[DFT (PBE)] CoIn2 in Fddd: formation energy = 0.0 eV atom⁻¹
[r2SCAN meta-GGA] FK2NbO3 in I4mm: formation energy = -2.8 eV atom⁻¹
[r2SCAN+rVV10] cubic CdCl3Cs: formation energy = -1.9 eV atom⁻¹; vs experiment: CdCl3Cs (6-layer polytype, P63/mmc): formation enthalpy = -873 kJ/mol, or -1.81 eV/atom (powder, 298.1 K, solution calorimetry)
[r2SCAN+U+rVV10] F5NiOV in P-1: formation energy = -2.5 eV atom⁻¹